Calculated properties

Experimentally, WMoS4 (alloy, P63/mmc) at ambient pressure has a band gap of 1.4 eV (photoluminescence at ambient conditions). With GFN1-xTB (tight binding), we obtain for WMoS4 (P-6m2) (at 3 GPa) a theoretical bandgap of 1.13 eV.
Calculations on CrB-type CaSi with DFT-PBE (remark: doubtful) yield an average band velocity magnitude at E_F of 3.479 10⁵ m/s.
Calculations on Zn4S2SeTe (No. 156) with SevenNet-0+D3(BJ) (machine-learned potential) yield a mean atomic volume of 22.4 Å^3/atom.
As measured, unstrained SiC (3C, F-43m) has a hole mass of 0.45 m_e. With DFT (LDA), we obtain for zinc blende SiC (-1.5% [001] uniaxial strain) a harmonic average of the effective mass of holes over crystal directions of 0.498 m_0.